## Eu1 Ge2 Ir1 (space group R-3m, No. 166)
PBEsol+SOC results
net moment: 1.65 μB per atom

## Li3 Nb1 S3 Te1 (space group R3m, No. 160), -2% biaxial strain parallel to (0001)
DSH results
calculated band gap: 4.30 eV

## zinc-blende CdS (space group F-43m), +1% biaxial strain in the (111) plane
WC results
volume: 25.1 Å³ per atom
experiment: unstrained CdS (F-43m): volume = 24.81 Å³/atom (diffraction)

## Al3 As1 Bi3 Ga1 (space group P3m1, No. 156)
LDA results
remark: without LO-TO splitting
top optical phonon: 345 cm⁻¹

## ordered Zn1.5Hg0.5WO4 (space group P1, No. 1), +1.2% axial strain in the [001] direction
LC-ωPBE results
calculated smallest direct gap: 6.524 eV

## Pb5S2Se2Te (space group R3m)
GGA-PBEsol results
shear modulus (Hill average): 30.27 GPa
Young's modulus (Hill average): 76.50 GPa
elastic constant C11: 92.73 GPa
elastic constant C12: 27.96 GPa
elastic constant C13: 42.03 GPa

## ordered Hf0.5Zr0.5S2 (space group P-3m1, No. 164), (1,1) superlattice
PET-OMat-S+D3(BJ) (machine-learned potential) results
volume: 21.7 Å³ per atom

## C6 Mo1 Ti3 Zr2 (space group P4/mmm, No. 123)
PET-MAD-S 1.6 (machine-learned potential) results
bulk modulus: 235 GPa

## FeSi-type RuGe, -1% axial strain in the [110] direction
SevenNet-0 (machine-learned potential) results
lowest optical phonon at the zone centre (negative if imaginary): 67.71 cm⁻¹

## NbPt (space group P2/m)
AM05 results
energy of formation: -0.65 eV per atom

## GaAl2SbP2 (space group Cm)
r²SCAN results
density: 3.691 g/cm³
mean distance to the nearest neighbour: 2.413 Å
lattice constant a: 13.34 Å
lattice constant b: 4.023 Å
lattice constant c: 5.694 Å
β of the conventional cell: 115.2 °

## Cd1 Li1 Na1 O2 (space group P3m1, No. 156), +1.5% biaxial strain parallel to (11-20)
GGA-PBEsol results
energy relative to the unstrained cell: 2.034 meV/atom
mean in-plane stress, positive in tension: 1.726 GPa

## K3 Na3 O2 S1 (space group Cm, No. 8)
r²SCAN results
energy of formation: -1.21 eV per atom

## Mg3 S2 Se1 Te3 Zn3 (space group Cm, No. 8), ε = +2% along [010], all other strain components zero
r²SCAN results
mean distance to the nearest neighbour: 2.512 Å
shortest distance from Mg to its first shell of neighbours: 2.510 Å
longest distance from Mg to its first shell of neighbours: 2.804 Å

## Cl1 Cs1 Li2 Te1 (space group I4mm, No. 107)
r2SCAN0 results
calculated band gap: 4.43 eV

## Mg3ZnO4 (space group R-3m), -0.8% uniaxial strain along [1-100]
AM05 results
calculated band gap: 3.40 eV

## Ba2 H2 S1 (space group I4/mmm, No. 139)
DD-RSH-CAM results
calculated smallest direct gap: 3.936 eV

## Ba1 Pt1 Si1 Sn2 (space group I4mm, No. 107)
r²SCAN results
volume: 24.4 Å³ per atom

## GdAlO3 (space group R-3c)
HSE results
volume: 10.3 Å³ per atom
experiment: GdAlO3 (Pnma): volume = 10.38 Å³/atom (295 K, diffraction)

## Cd1 Pb4 S3 Se2 (space group I4mm, No. 107)
LDA results
volume: 24.6 Å³ per atom

## Bi2O2Te (space group I4/mmm), +0.8% biaxial strain in the (110) plane
r²SCAN results
energy relative to the unstrained cell: 1.226 meV/atom
mean in-plane stress, positive in tension: 1.180 GPa

## copper aluminum disulfide (space group P-4m2, No. 115)
r²SCAN results
lattice constant a: 3.709 Å
lattice constant c: 5.325 Å
density: 3.505 g/cm³
mean distance to the nearest neighbour: 2.279 Å
experiment: CuAlS2 (chalcopyrite, I-42d): density = 3.47 g/cm³

## Co2 Si4 V1 W1 Zr2 (space group C222, No. 21)
HSE results
net moment: 0.65 μB per atom

## Al4 Ni1 Rh1 Ru2 (space group Pmm2, No. 25)
HISS results
calculated band gap: 0.00 eV